{"formula": "LuCo3B2", "sg": "P6/mmm", "xc": "r²SCANh", "cell length a [Å]": 5.002, "unit cell dimension c [Å]": 2.959, "experimental value": "a = 4.959, c = 3.035 Å (diffraction)"}
{"formula": "orthorhombic lithium gallium disulfide", "sg": "Pna2_1, #33", "xc": "PBE0", "cell length a [Å]": 6.555, "unit-cell edge length b [Å]": 7.880, "unit cell dimension c [Å]": 6.232, "experimental value": "a = 6.519, b = 7.872, c = 6.238 Å (diffraction, on the paper's own axes)"}